DFT results

* CdPbTeO6 (P312): BEEF-vdW bulk modulus B0 90 GPa
* NaAg3SiSe4 (P-43m): DFT (LDA) calculated bandgap energy 0.4 eV
* SnPbGe2 (P3m1): DFT (PBEsol) frequency of the lowest Γ-point optical mode (negative values denote imaginary frequencies) 21.62 1/cm
* YTeBr (P4/nmm): PET-OMat-S+D3(BJ) (machine-learned potential) Voigt–Reuss–Hill shear modulus 26.14 GPa, Young's modulus (Voigt–Reuss–Hill average) 68.62 GPa, elastic stiffness c11 81.35 GPa, elastic stiffness c12 59.52 GPa, elastic stiffness c13 36.41 GPa, elastic stiffness c33 122.4 GPa
* ordered Ga0.5Al0.5N (P4/nmm), shear strain of +1.5% between the [110] and [001] directions: DFT (r2SCAN) calculated direct gap Eg,dir 2.832 eV
* germanium ditelluride (P21/c), constrained to the SiTe2 lattice: HSEsol+SOC calculated direct gap Eg,dir 0.917 eV
* ScAuAg2 (I4/mmm): MS-B86bl average DOS within approximately ±0.2 eV of the Fermi level 0.355 states/eV per atom, average Fermi velocity 6.082 10⁵ m/s
* Al5C3N (P63mc), biaxially strained by -1% in the (0001) plane: DFT (r2SCAN) out-of-plane strain ε⊥ for the (0001) orientation 0.315 %
* SrGa2O4 (P21/m): DFT (PBEsol) me* 0.32 m_e
* ordered Hf0.5Zr1.5SnN (P3m1): DFT (r2SCAN) cell volume per atom 17 Å³/atom
* In4Se3S (R3m), -1% biaxial strain in the (0001) plane: r2SCAN+D3(BJ) frequency of the lowest Γ-point optical mode (negative values denote imaginary frequencies) 17.97 1/cm
* CuV2O6 (P-1), +0.5% uniaxial strain along [001]: hybrid DFT (HSE06) max. atomic spin moment ms 0.769 μB, energy difference ΔE with respect to the unstrained lattice 0.067 meV per atom, uniaxial stress σ (positive in tension) 0.381 GPa; vs experiment: unstrained CuV2O6 (triclinic, P-1): ordered moment 0.7 μB (for Cu, 0 K, powder neutron diffraction with NMR extrapolation)
* ordered IrPTe0.75S0.25 (R3), biaxially strained by +1.5% in the (0001) plane: hybrid DFT (HSE06) cell length a 8.493 angstrom, cell parameter along the c axis 10.29 angstrom, calculated density 10.13 g cm⁻³, mean distance to the closest neighbouring atom 2.382 angstrom, shortest Ir–X distance (X in the first shell) 2.374 angstrom, d_max from Ir to its first coordination shell 2.602 angstrom
* MgScSi2 (P4/mmm): r2SCAN+D3(BJ)-ATM average DOS within approximately ±0.2 eV of the Fermi level 0.455 states/eV per atom, average Fermi velocity 6.670 10⁵ m/s
* RbK4CuSb2 (R-3m): DFT (r2SCAN) frequency of the lowest Γ-point optical mode (negative values denote imaginary frequencies) 38.77 1/cm
* Si2N2O (Cmc21), +2.25% shear strain between [001] and [100]: PET-OMat-S (machine-learned potential) energy difference ΔE with respect to the unstrained lattice 1.107 meV per atom, shearing stress 1.308 GPa
* ordered Ta0.75Nb0.25Rh (I4/mmm): HSE12s average DOS within approximately ±0.2 eV of the Fermi level 0.631 states/eV per atom
* Sr2Li2CoO2S2 (I4/mmm), +0.75% uniaxial strain along [001]: DFT (r2SCAN) cell volume per atom 16 Å³/atom
* Ti4WNi3 (P4/mmm): EAM (force field) (remark: doubtful: it relaxed to a cell whose proportions differ from the given one's by over 8%) bulk modulus B0 144 GPa
* Hf2TaVC4 (Cmmm): DFT (r2SCAN) average DOS within approximately ±0.2 eV of the Fermi level 0.398 states/eV per atom
* CsAgSi2 (P42/mmc): DFT (PBEsol) heat of formation 0.6 eV/atom
* HfPd6Zn (P4/mmm), biaxially strained by +1.5% in the (001) plane: hybrid DFT (HSE06) (remark: without LO-TO splitting) top zone-centre optical mode 204 1/cm
* Na2LiAg2AuC6 (C2): PET-OMat-S+D3(BJ) (machine-learned potential) cell volume per atom 19 Å³/atom
* ordered RhIn0.2Al0.8 (P4/mmm): DFT (PBEsol) cell volume per atom 14 Å³/atom
* bct silicon (I4/mmm), P = 6 GPa: hybrid DFT (HSE06) cell volume per atom 20 Å³/atom; vs experiment: Si (Fd-3m) at ambient pressure: volume 20.02 Å³/atom (298 K, diffraction)
* Ti2CSi (Pmc21): vdW-DF3-opt2 cell volume per atom 12 Å³/atom
* MgCdZn2S4 (P-42m), +1% biaxial strain in the (001) plane: PET-OMAD-S (machine-learned potential) cell volume per atom 21 Å³/atom
* NbRu3 (Pmm2): DFT (r2SCAN) heat of formation -0.1 eV/atom
* In2GaAlP3Sb (Cm), +2% biaxial strain in the (001) plane: DFT (r2SCAN) (remark: without LO-TO splitting) top zone-centre optical mode 371 1/cm
* HfTiN2O (I4mm): r2SCAN0 calculated bandgap energy 3.1 eV
* Cu2ZnGeTe4 (I-4): optPBE-vdW (remark: without LO-TO splitting) top zone-centre optical mode 199 1/cm
* KHI2 (I4/mcm): DFT (PBEsol) (remark: doubtful) me* 0.29 m_e